{"formula": "Li2Ca(CO3)2·2H2O", "sg": "P2_1/c, no. 14", "xc": "G0W0@r2SCAN", "calculated Eg (G0W0) [eV]": 8.84}
{"formula": "TlSbO3", "sg": "R-3, no. 148", "xc": "G0W0@r2SCAN", "calculated Eg (G0W0) [eV]": 4.05}
{"formula": "Ba3WO6", "sg": "Fm-3m, no. 225", "xc": "G0W0@r2SCAN", "calculated Eg (G0W0) [eV]": 4.50}
{"formula": "Y2MgGeO6", "sg": "P2_1/c, no. 14", "xc": "G0W0@r2SCAN", "calculated Eg (G0W0) [eV]": 7.52}
{"formula": "LiBC", "sg": "P6_3/mmc, no. 194", "xc": "G0W0@r2SCAN", "calculated Eg (G0W0) [eV]": 1.70}
{"formula": "InGaTeO6", "sg": "P4_2nm, no. 102", "xc": "G0W0@r2SCAN", "calculated Eg (G0W0) [eV]": 3.27}
{"formula": "K6MgTa2(PO4)6", "sg": "R-3, no. 148", "xc": "G0W0@r2SCAN", "calculated Eg (G0W0) [eV]": 7.01}
{"formula": "MgB4", "sg": "Pnma", "xc": "G0W0@r2SCAN", "calculated Eg (G0W0) [eV]": 0.79}
{"formula": "LiMgB3C3", "sg": "P6322", "xc": "G0W0@r2SCAN", "calculated Eg (G0W0) [eV]": 1.84}
{"formula": "InHF2", "sg": "Pnma, no. 62", "xc": "G0W0@r2SCAN", "calculated Eg (G0W0) [eV]": 4.70}
{"formula": "ordered Mg0.5Zn0.5O", "sg": "Pmc2_1, no. 26", "xc": "G0W0@r2SCAN", "calculated Eg (G0W0) [eV]": 4.74, "expt.": "Mg0.5Zn0.5O (alloy, P63mc): band gap = 4.5 eV (film)"}
{"formula": "Sc3AlO6", "sg": "R-3, no. 148", "xc": "G0W0@r2SCAN", "calculated Eg (G0W0) [eV]": 7.29}
{"formula": "Y4Sc2O9", "sg": "C2/m, no. 12", "xc": "G0W0@r2SCAN", "calculated Eg (G0W0) [eV]": 6.12}
{"formula": "SnTeO4F2", "sg": "Pbcn, no. 60", "xc": "G0W0@r2SCAN", "calculated Eg (G0W0) [eV]": 4.36}
{"formula": "NaLuTe2", "sg": "R-3m, no. 166", "xc": "G0W0@r2SCAN", "calculated Eg (G0W0) [eV]": 2.48}
{"formula": "Li4Zn2InSbS8", "sg": "C2, no. 5", "xc": "G0W0@r2SCAN", "calculated Eg (G0W0) [eV]": 2.93}
{"formula": "ordered CsRbBa0.5Sr0.5ThO4", "sg": "C2/m, no. 12", "xc": "G0W0@r2SCAN", "calculated Eg (G0W0) [eV]": 4.56}
{"formula": "Sr4ScAlO6Cl2", "sg": "Pmma, no. 51", "xc": "G0W0@r2SCAN", "calculated Eg (G0W0) [eV]": 6.35}
{"formula": "CaY3BiSi3O13", "sg": "P-3", "xc": "G0W0@r2SCAN", "calculated Eg (G0W0) [eV]": 6.34}
{"formula": "MgCO3", "sg": "R32", "xc": "G0W0@r2SCAN", "calculated Eg (G0W0) [eV]": 9.09}
{"formula": "NaLiGa2Te4", "sg": "I-4", "case": "against: water", "xc": "G0W0@r2SCAN", "calculated Eg (G0W0) [eV]": 2.91}
{"formula": "AlV(P2O7)2", "sg": "P-1, no. 2", "xc": "G0W0@r2SCAN", "calculated Eg (G0W0) [eV]": 3.37}
{"formula": "BaHf(BO3)2", "sg": "R-3", "xc": "G0W0@r2SCAN", "calculated Eg (G0W0) [eV]": 7.73}
{"formula": "CsBa3(CN2)(N3)F4", "sg": "P-42m, no. 111", "xc": "G0W0@r2SCAN", "calculated Eg (G0W0) [eV]": 5.48}